C26H12S8 (P-1, no. 2) / rVV10 / atomic volume: 12.6 A^3/atom; vs lab value: volume 12.85 Å³/atom (113 K, diffraction)
InAl3N4 (Pm, no. 6), +3% biaxial strain in the (001) plane / r2SCAN / calculated electronic band gap: 2.48 eV
Cd3Zn2Se3Te2 (R3m), at 4 GPa / HSE06 / calculated electronic band gap: 0.00 eV
ScBiGa2O6 (P-3, no. 147) / mBEEF / hole effective mass (harmonic mean over directions): 2.668 m_e
Y3MnO (P4/mbm, no. 127) / r2SCAN / heat of formation: -1.29 eV atom⁻¹
C2N2Te2 (P212121, no. 19), at 4 GPa / HSE06+D3 (remark: doubtful: two programs disagree under rev-vdW-DF2) / hole effective mass (harmonic mean over directions): 1.967 m_e
Y2C3N6 (C2/m, no. 12), +2.4% biaxial strain in the (001) plane / vdW-DF / calculated Eg (direct): 2.708 eV
SrP (P63/mmc, no. 194), started as NiAs type / WC / atomic volume: 28.7 A^3/atom; vs lab value: SrP (P-62m): volume 28.14 Å³/atom (diffraction)
LuTi3N4 (P63/mmc, no. 194) / HSE12s / incompressibility: 283 GPa
delafossite CuGaO2 (R-3m), -0.75% uniaxial strain along [11-20] / r2SCAN / electron effective mass: 0.48 m_e
SnSe2 (stannic selenide) (R-3m, no. 166) / vdW-DF2 / c13: 11.42 GPa / c33: 19.61 GPa / c44: 3.74 GPa / Poisson's ratio from the Hill-averaged bulk and shear moduli: 0.296
Ni5AuIn2 (I4/mmm, no. 139) / r²SCAN-L / magnetic moment: 0.08 μ_B/atom